{"formula": "Co₂NiO₆Te", "sg": "R-3, rhombohedral", "xc": "r2SCAN+U", "highest magnetic moment on any atom [Bohr magnetons]": 2.57, "μ_0M_s [T]": 0.00, "FM stabilisation energy against the most favourable competing order [meV per magnetic atom]": -5}
{"formula": "chromium carbodiimide", "sg": "R-3c, rhombohedral", "xc": "DFT (r2SCAN)", "highest magnetic moment on any atom [Bohr magnetons]": 2.48, "μ_0M_s [T]": 0.57, "FM stabilisation energy against the most favourable competing order [meV per magnetic atom]": 21}
{"formula": "MgVO2", "sg": "P4/mmm", "xc": "r2SCAN+U", "highest magnetic moment on any atom [Bohr magnetons]": 2.18, "μ_0M_s [T]": 0.00, "FM stabilisation energy against the most favourable competing order [meV per magnetic atom]": -220}
{"formula": "Cl₂O₃Os₂", "sg": "Pmmm, orthorhombic", "xc": "DFT (r2SCAN)", "highest magnetic moment on any atom [Bohr magnetons]": 0.35, "μ_0M_s [T]": 0.00, "absolute DOS spin polarization at EF [%]": 0.0, "FM stabilisation energy against the most favourable competing order [meV per magnetic atom]": -27}
{"formula": "B₂Co₂FeGd", "sg": "Cmmm, orthorhombic", "xc": "DFT (r2SCAN)", "highest magnetic moment on any atom [Bohr magnetons]": 7.11, "μ_0M_s [T]": 0.92, "absolute DOS spin polarization at EF [%]": 54}
{"formula": "LaFe2P2", "sg": "I4/mmm", "xc": "DFT (r2SCAN)", "highest magnetic moment on any atom [Bohr magnetons]": 2.34, "μ_0M_s [T]": 0.00, "absolute DOS spin polarization at EF [%]": 0.0, "FM stabilisation energy against the most favourable competing order [meV per magnetic atom]": -107}
{"formula": "CdMgSr", "sg": "P-62m, hexagonal", "xc": "DFT (r2SCAN)", "remark": "the magnetic order is undecided", "highest magnetic moment on any atom [Bohr magnetons]": 0.03, "μ_0M_s [T]": 0.02, "absolute DOS spin polarization at EF [%]": 8}
{"formula": "titanium hydride", "sg": "P-62m, hexagonal", "xc": "DFT (r2SCAN)", "remark": "the magnetic order is undecided", "highest magnetic moment on any atom [Bohr magnetons]": 0.22, "μ_0M_s [T]": 0.15, "absolute DOS spin polarization at EF [%]": 11, "FM stabilisation energy against the most favourable competing order [meV per magnetic atom]": 4}
{"formula": "Ba₃NPt", "sg": "Cmcm, orthorhombic", "xc": "DFT (r2SCAN)", "highest magnetic moment on any atom [Bohr magnetons]": 0.06, "μ_0M_s [T]": 0.06, "absolute DOS spin polarization at EF [%]": 27}
{"formula": "CaCl₆EuSn", "sg": "P312, trigonal", "xc": "r2SCAN+rVV10", "remark": "the magnetic order is undecided", "highest magnetic moment on any atom [Bohr magnetons]": 6.85, "μ_0M_s [T]": 0.31, "FM stabilisation energy against the most favourable competing order [meV per magnetic atom]": 0.0}
{"formula": "nickel orthotellurate", "sg": "R3, rhombohedral", "expt.": "ordered moment = 2.03 μB (for Ni, neutron powder diffraction)", "xc": "DFT (r2SCAN)", "remark": "the magnetic order is undecided", "highest magnetic moment on any atom [Bohr magnetons]": 1.63, "μ_0M_s [T]": 0.00, "FM stabilisation energy against the most favourable competing order [meV per magnetic atom]": -18}
{"formula": "CoCs₂F₆Na", "sg": "Fm-3m, cubic", "xc": "r2SCAN+rVV10", "highest magnetic moment on any atom [Bohr magnetons]": 3.08, "μ_0M_s [T]": 0.00, "FM stabilisation energy against the most favourable competing order [meV per magnetic atom]": -1}
{"formula": "Ti2Mo", "sg": "I4/mmm", "xc": "DFT (r2SCAN)", "highest magnetic moment on any atom [Bohr magnetons]": 0.36, "μ_0M_s [T]": 0.21, "absolute DOS spin polarization at EF [%]": 8, "FM stabilisation energy against the most favourable competing order [meV per magnetic atom]": 3}
{"formula": "SrCu2O3", "sg": "Cmmm", "xc": "rev-vdW-DF2", "highest magnetic moment on any atom [Bohr magnetons]": 0.26, "μ_0M_s [T]": 0.00, "FM stabilisation energy against the most favourable competing order [meV per magnetic atom]": -8}
{"formula": "Y₂CoCH₂", "sg": "Immm, orthorhombic", "xc": "DFT (r2SCAN)", "highest magnetic moment on any atom [Bohr magnetons]": 0.92, "μ_0M_s [T]": 0.00, "absolute DOS spin polarization at EF [%]": 0.0, "FM stabilisation energy against the most favourable competing order [meV per magnetic atom]": -37}
{"formula": "CoF₆Ni", "sg": "P-1, triclinic", "xc": "r2SCAN+U", "highest magnetic moment on any atom [Bohr magnetons]": 3.05, "μ_0M_s [T]": 0.00, "FM stabilisation energy against the most favourable competing order [meV per magnetic atom]": -50.7}